Q: What does r2SCAN give for a sheet of VSe2 (on the lattice of VS2) (remark: without LO-TO splitting)?
A: The highest-frequency Γ mode without LO–TO splitting is 394 cm-1.

Q: What does PET-OMAD-S (machine-learned potential) give for WMoN2 (space group P3m1) (remark: without LO-TO splitting)?
A: The highest-frequency Γ mode without LO–TO splitting is 743 cm-1.

Q: What does r2SCAN give for calcite-type VBO3 (space group R-3c) (remark: without LO-TO splitting)?
A: The highest-frequency Γ mode without LO–TO splitting is 1193 cm-1.

Q: What does PET-OMAD-S (machine-learned potential) give for ordered CoGe0.25Si0.75 (space group R3) (remark: without LO-TO splitting)?
A: The highest-frequency Γ mode without LO–TO splitting is 421 cm-1.

Q: What does GFN1-xTB (tight binding) give for ordered W0.5Mo0.5S2 (space group P-6m2) ((0001)-plane biaxial strain: +1%) (remark: doubtful: it relaxed to a cell whose proportions differ from the given one's by over 8%; without LO-TO splitting)?
A: The highest-frequency Γ mode without LO–TO splitting is 438 cm-1.

Q: What does MACE-MPA-0 (machine-learned potential) give for TaNbSe5 (space group Pmm2) (remark: without LO-TO splitting)?
A: The highest-frequency Γ mode without LO–TO splitting is 218 cm-1.

Q: What does PBE give for 2H-SiC ((0001)-plane biaxial strain: -0.75%) (remark: without LO-TO splitting)?
A: The highest-frequency Γ mode without LO–TO splitting is 819 cm-1.
Experimentally, unstrained SiC (3-layer polytype, F-43m) has a highest zone-centre phonon of 795 cm⁻¹ (Raman).

Q: What does AM05 give for MgAgAs-type TiPtGe (remark: without LO-TO splitting)?
A: The highest-frequency Γ mode without LO–TO splitting is 243 cm-1.

Q: What does LDA give for antifluorite Rb2S ((001)-plane biaxial strain: -3%) (remark: without LO-TO splitting)?
A: The highest-frequency Γ mode without LO–TO splitting is 176 cm-1.

Task: estimate the MACE-MPA-0 (machine-learned potential) result for Ba3Zr3In2C2 (space group P-4m2) (remark: without LO-TO splitting).
Answer: highest-frequency Γ mode without LO–TO splitting 489 cm-1

Q: What does PBEsol give for Pb2ZrTiO6 (space group P4mm) ((001)-plane biaxial strain: +1.2%) (remark: without LO-TO splitting)?
A: The highest-frequency Γ mode without LO–TO splitting is 787 cm-1.

Task: estimate the r2SCAN result for MgAl (space group P4/mmm) (remark: without LO-TO splitting).
Answer: highest-frequency Γ mode without LO–TO splitting 291 cm-1

Task: estimate the SevenNet-l3i5 (machine-learned potential) result for NaCuF2 (space group P4/mmm) (remark: without LO-TO splitting).
Answer: highest-frequency Γ mode without LO–TO splitting 283 cm-1

Task: estimate the LDA result for CdI2-type NiTe2 (+1.5% (10-10) biaxial strain, out-of-plane dimension fixed) (remark: without LO-TO splitting).
Answer: highest-frequency Γ mode without LO–TO splitting 221 cm-1

Q: What does PBE give for a sheet of NbTe2 (remark: without LO-TO splitting)?
A: The highest-frequency Γ mode without LO–TO splitting is 242 cm-1.

Task: estimate the LDA result for Rb4SnS4 (space group P-43m) (remark: without LO-TO splitting).
Answer: highest-frequency Γ mode without LO–TO splitting 332 cm-1

Task: estimate the PBE result for CuAu-ordered GaP0.5As0.5 (space group P-4m2) (remark: without LO-TO splitting).
Answer: highest-frequency Γ mode without LO–TO splitting 332 cm-1

Q: What does SevenNet-l3i5 (machine-learned potential) give for KLiNb2O6 (space group R32) (remark: without LO-TO splitting)?
A: The highest-frequency Γ mode without LO–TO splitting is 852 cm-1.

Q: What does PET-MAD-S 1.6 (machine-learned potential) give for ordered Ga0.5Al0.5Sb (space group R3m) ((0001)-plane biaxial strain: +2%) (remark: without LO-TO splitting)?
A: The highest-frequency Γ mode without LO–TO splitting is 314 cm-1.

Q: What does LDA give for BiPb (space group R-3m) (remark: without LO-TO splitting)?
A: The highest-frequency Γ mode without LO–TO splitting is 78 cm-1.

Q: What does Tersoff (force field) give for ordered Ge0.625Si0.375 (space group P3m1) (uniaxial [1-100] strain of +2.4%) (remark: without LO-TO splitting)?
A: The highest-frequency Γ mode without LO–TO splitting is 493 cm-1.

Q: What does MACE-MPA-0 (machine-learned potential) give for rhombohedral perovskite LaGaO3 (in the unit cell of GdGaO3) (remark: without LO-TO splitting)?
A: The highest-frequency Γ mode without LO–TO splitting is 714 cm-1.

Task: estimate the LDA result for InAlNSb (space group P3m1) (+2% uniaxial strain along [0001]) (remark: without LO-TO splitting).
Answer: highest-frequency Γ mode without LO–TO splitting 651 cm-1

Task: estimate the PBEsol result for LiAsSe2 (space group R-3m) (remark: without LO-TO splitting).
Answer: highest-frequency Γ mode without LO–TO splitting 278 cm-1

Q: What does PBEsol give for Cd5S2SeTe2 (space group R3m) (-2.25% strain along the [0001] axis, no transverse cell relaxation) (remark: without LO-TO splitting)?
A: The highest-frequency Γ mode without LO–TO splitting is 284 cm-1.

Q: What does PET-OMat-S (machine-learned potential) give for cubic Cu2Te (remark: without LO-TO splitting)?
A: The highest-frequency Γ mode without LO–TO splitting is 109 cm-1.

Q: What does PBE give for HgPbSSe (space group Pmm2) (remark: without LO-TO splitting)?
A: The highest-frequency Γ mode without LO–TO splitting is 200 cm-1.

Q: What does PET-OMat-S (machine-learned potential) give for FeReS4 (space group P2/m) (remark: without LO-TO splitting)?
A: The highest-frequency Γ mode without LO–TO splitting is 431 cm-1.

Q: What does PBE give for SnF2 (space group P41212) (-0.8% uniaxial strain along [100]) (remark: without LO-TO splitting)?
A: The highest-frequency Γ mode without LO–TO splitting is 414 cm-1.

Task: estimate the PBEsol result for CdZnSSe (space group P3m1) (external pressure of 2 GPa) (remark: without LO-TO splitting).
Answer: highest-frequency Γ mode without LO–TO splitting 292 cm-1

Task: estimate the SevenNet-l3i5 (machine-learned potential) result for rock-salt SmO (remark: without LO-TO splitting).
Answer: highest-frequency Γ mode without LO–TO splitting 278 cm-1

Task: estimate the PBE+D3(BJ) result for MgI2 (space group R-3m) (remark: without LO-TO splitting).
Answer: highest-frequency Γ mode without LO–TO splitting 267 cm-1